Computed values

orthorhombic TiTaSi(101) (Fddd); r2SCAN; surface energy γ 2.5 J m⁻²
monoclinic Bi7VSb24S48 (Cm); r²SCAN+rVV10; average volume per atom 25 Å³/atom
Ba3Lu4O9 (R3), (01-12) surface; r²SCAN+rVV10; surface energy γ 1.2 J m⁻²
orthorhombic CaGe2O5 (Cmce); HSE06; calculated min. direct gap 4.35 eV; calculated band gap with SOC 4.35 eV
monoclinic TaVC (P21/m); r2SCAN; average volume per atom 12 Å³/atom
orthorhombic germanium(II) sulfide (Pnma); HSE06; calculated min. direct gap 1.79 eV; calculated band gap with SOC 1.65 eV [expt.: smallest direct gap 1.59 eV (single crystal, 295 K, photoreflectance), band gap 1.59 eV (single crystal, room-temperature absorption)]
Ba2Bi3 (Immm); r2SCAN; degree of elongation of the equilibrium particle shape 1.25; degree of flatness of the equilibrium particle shape 1.047; largest {hkl} Wulff area fraction 32 %; average surface energy of the equilibrium crystal shape 0.37 J m⁻²; ΔE_f (5 nm particle) -0.818 eV/atom; sphericity of the equilibrium crystal shape 0.93
BaThO3 (Pnma); r2SCAN; calculated min. direct gap 4.71 eV